DFT results

PET-OMAD-S+D3(BJ) (machine-learned potential) run on Sr3SbBr3 (space group Pm-3m) finished: wavenumber of the lowest-lying optical phonon at the Brillouin zone centre (negative if imaginary) = 34.96 cm-1, lattice thermal conductivity (κxx + κyy + κzz)/3 at 300 K = 1.964 W/mK, average κL at 300 K (isotopically pure) = 1.973 W/mK
N12-SX run on MgAg2SiSe4 (space group I-42m) finished: wavenumber of the lowest-lying optical phonon at the Brillouin zone centre (negative if imaginary) = 43.23 cm-1
r2SCAN+D3(BJ) run on 1T-HfSe2 (space group P-3m1, #164), -2.4% biaxial strain parallel to (0001) finished: wavenumber of the lowest-lying optical phonon at the Brillouin zone centre (negative if imaginary) = 105.3 cm-1, lattice thermal conductivity (κxx + κyy + κzz)/3 at 300 K = 10.50 W/mK, phonon thermal conductivity perpendicular to the c-axis at 300 K = 14.81 W/mK, average κL at 300 K (isotopically pure) = 10.65 W/mK
PBEsol run on MgGaP (space group P4/nmm) finished: wavenumber of the lowest-lying optical phonon at the Brillouin zone centre (negative if imaginary) = 57.37 cm-1
PBEsol run on beta-cristobalite-type GeO2 (space group I-42d, #122), +3% biaxial strain parallel to (001) finished: wavenumber of the lowest-lying optical phonon at the Brillouin zone centre (negative if imaginary) = 144.7 cm-1, lattice thermal conductivity (κxx + κyy + κzz)/3 at 300 K = 9.441 W/mK, phonon thermal conductivity perpendicular to the c-axis at 300 K = 11.05 W/mK; vs lab value: GeO2 (P42/mnm): thermal conductivity = 52.9 W/(m K) (film, 1100 nm, along c, 300 K, time-domain thermoreflectance)
PBEsol run on CaAg2In (space group Fm-3m) finished: wavenumber of the lowest-lying optical phonon at the Brillouin zone centre (negative if imaginary) = 71.14 cm-1
r2SCAN+D3(BJ) run on MoHfS3Te (space group P3m1, #156), at 4 GPa finished: wavenumber of the lowest-lying optical phonon at the Brillouin zone centre (negative if imaginary) = 32.49 cm-1
PBEsol run on wolframite-type TaScO4 (space group P2/c, #13) finished: wavenumber of the lowest-lying optical phonon at the Brillouin zone centre (negative if imaginary) = 112.7 cm-1, lattice thermal conductivity (κxx + κyy + κzz)/3 at 300 K = 8.425 W/mK, average κL at 300 K (isotopically pure) = 8.428 W/mK
PET-MAD-S 1.6 (machine-learned potential) run on ordered Mg0.75Zn0.25S0.75Te0.25 (space group R3m, #160) finished: wavenumber of the lowest-lying optical phonon at the Brillouin zone centre (negative if imaginary) = 86.96 cm-1
vdW-DF2 run on TaAs (space group I41md) finished: wavenumber of the lowest-lying optical phonon at the Brillouin zone centre (negative if imaginary) = 107.0 cm-1
HSE06 run on ZnAu2Sr (space group R-3m, #166) finished: wavenumber of the lowest-lying optical phonon at the Brillouin zone centre (negative if imaginary) = 69.73 cm-1
HSE06 run on IrTiTa2 (space group Fm-3m, #225) finished: wavenumber of the lowest-lying optical phonon at the Brillouin zone centre (negative if imaginary) = 152.1 cm-1